Formula, Symmetry, Theory, Volume [Å³ per atom], measured
chalcocyanite (CuSO4), -, r²SCAN+rVV10, 11, volume 11.30 Å³/atom (diffraction)
Cs2SiSb2, #56, r²SCAN+rVV10, 41, -